DFT results

With r2SCAN meta-GGA, we obtain for trigonal TiTa₁₄V₃C₉ [P3] a cell volume per atom of 13 Å³ per atom.
With r2SCAN meta-GGA, we obtain for monoclinic PrBiHf₂O₇ [P2₁] a cell volume per atom of 14 Å³ per atom.
With r2SCAN meta-GGA, we obtain for orthorhombic ZnAs₂ [C222₁] a cell volume per atom of 24 Å³ per atom. As measured, ZnAs2 (P21/c) has a volume of 23.29 Å³/atom (diffraction).
With r2SCAN meta-GGA, we obtain for LiGaO2 [I-42d] a cell volume per atom of 11 Å³ per atom. Measurements on LiGaO2 (Pna21) find a volume of 10.75 Å³/atom (diffraction).
With r²SCAN+rVV10, we obtain for Mg19BeSe19S [R3m] a cell volume per atom of 20 Å³ per atom.
Calculations on trigonal ZrNb₂C₃ [P3̄m1] with r2SCAN meta-GGA yield a cell volume per atom of 12 Å³ per atom.
Calculations on trigonal InGeSe₃ [P3̄1m] with r²SCAN+rVV10 yield a cell volume per atom of 26 Å³ per atom.
Calculations on tetragonal PdH₄ [I4/mmm] with r2SCAN meta-GGA yield a cell volume per atom of 7 Å³ per atom.
With r2SCAN meta-GGA, we obtain for tetragonal TiFeRuSi [P4/nmm] a cell volume per atom of 12 Å³ per atom.
Calculations on LiHoS2 [R-3m] with r²SCAN+rVV10 yield a cell volume per atom of 20 Å³ per atom.
Calculations on orthorhombic Na₂PbNiO₄ [I2₁2₁2₁] with r²SCAN+U yield a cell volume per atom of 12 Å³ per atom.
With r2SCAN meta-GGA, we obtain for triclinic Nb₂Mo₄O₁₇ [P1̄] a cell volume per atom of 14 Å³ per atom.
With r²SCAN+rVV10, we obtain for monoclinic NiPSe₃ [C2/m] a cell volume per atom of 21 Å³ per atom.
Calculations on orthorhombic HfNiSi [Pnma] with r2SCAN meta-GGA yield a cell volume per atom of 14 Å³ per atom.
Calculations on rhombohedral ordered Ga₀.₂₅Al₀.₇₅As [R3m] with r2SCAN meta-GGA yield a cell volume per atom of 23 Å³ per atom.
Calculations on monoclinic Sb₂OSe₂ [C2/m] with HSE06+D3 yield a cell volume per atom of 22 Å³ per atom.
With HSE06 hybrid DFT, we obtain for tetragonal ZrTiRu₂Ir₂Al₂ [P4̄m2] a cell volume per atom of 15 Å³ per atom.
With r2SCAN meta-GGA, we obtain for orthorhombic Ca₃(BO₃)₂ [Pnnm] a cell volume per atom of 12 Å³ per atom. In the lab, Ca3(BO3)2 (R-3c) shows a volume of 11.59 Å³/atom (diffraction).
With r²SCAN+U, we obtain for triclinic AlVO₄ [P1̄] a cell volume per atom of 12 Å³ per atom.
With r2SCAN meta-GGA, we obtain for rhombohedral Na₃CaAg₈ [R3m] a cell volume per atom of 21 Å³ per atom.
Calculations on phenakite-type Be₂GeO₄ with r2SCAN meta-GGA yield a cell volume per atom of 9 Å³ per atom.
With DFT (PBEsol), we obtain for hexagonal PrAu₃Tl₂ [P6₃/mmc] a cell volume per atom of 22 Å³ per atom.
With r2SCAN meta-GGA, we obtain for cubic Lu₃ZnAs₃Te [I4̄3m] a cell volume per atom of 24 Å³ per atom.
With r²SCAN+rVV10, we obtain for tetragonal Sr₄Sb₂Se [I4̄2d] a cell volume per atom of 34 Å³ per atom.
With r2SCAN meta-GGA, we obtain for hexagonal CsMgH₃ [P6₃/mmc] a cell volume per atom of 17 Å³ per atom.
With r2SCAN meta-GGA, we obtain for orthorhombic YNbB₄ [Pmmm] a cell volume per atom of 10 Å³ per atom.
Calculations on rhombohedral ScSbSe₃ [R3m] with r²SCAN+rVV10 yield a cell volume per atom of 25 Å³ per atom.
With r2SCAN meta-GGA, we obtain for rhombohedral Co₄Ge₃Sb₆Te₃ [R3̄] a cell volume per atom of 22 Å³ per atom.
With r²SCAN+rVV10, we obtain for Sn3As4 [P-43m] a cell volume per atom of 28 Å³ per atom.
With r²SCAN+rVV10, we obtain for monoclinic ordered GeSe₀.₈S₀.₂ [C2/m] a cell volume per atom of 21 Å³ per atom.
With r²SCAN+rVV10, we obtain for monoclinic Zr₂Se₃ [C2/m] a cell volume per atom of 23 Å³ per atom.
With r2SCAN meta-GGA, we obtain for LiLuF4 [P4/nbm] a cell volume per atom of 11 Å³ per atom.